Computed values

formula, symmetry, case, theory, remark, result, experiment
Ca2GaPd2Sn3, Cm, -, DFT (LDA), doubtful: it includes the strain energy of another functional's geometry, E_form -0.73 eV atom⁻¹, -
Au8Rh, I4/mmm, +3% uniaxial strain along [001], r²SCAN+rVV10, -, DOS within ~0.2 eV of E_F 0.428 states/eV per atom, -
Cr3Mo2W6, C2/m, -, OFR2, doubtful: it includes the strain energy of another functional's geometry, E_form 0.11 eV atom⁻¹, -
SnGe3Se2Te2, R3m, -2.25% uniaxial strain along [1-100], r²SCAN+rVV10, -, energy difference ΔE with respect to the unstrained lattice 2.801 meV per atom; stress along the uniaxial loading direction (positive for tension) -1.475 GPa, -
HgLi2S2SnTe2, P1, -, DFT-PBEsol, -, calculated VBM–CBM gap 0.67 eV, -
GaInSSe, -, ultrathin sheet, DFT-r2SCAN, -, m_h* (harmonic average over directions) 0.641 m_e, -
MgNi2Te3, P6322, +1.6% biaxial strain in the (0001) plane, DFT-HSE06, -, calculated VBM–CBM gap 0.00 eV, -
AsCsO4Rb2, I-42m, -, SCAN, -, electron effective mass 0.42 m_e, -
AgAuIn2Te8, P-1, -, DFT-r2SCAN, doubtful: it includes the strain energy of another functional's geometry, E_form -0.12 eV atom⁻¹, -
AgNi5P, P4/mmm, -, DFT-PBEsol, -, DOS within ~0.2 eV of E_F 0.926 states/eV per atom, -
CsRb2ReO4, I-4, -3.6% uniaxial strain along [110], DFT-HSE06, -, "calculated direct gap E_g,dir 3.344 eV", -
C4H6O2S2, P-1, -, r²SCAN+D3(BJ), -, mean atomic volume 10.5 A^3/atom, "volume 10.92 Å³/atom (153 K, diffraction)"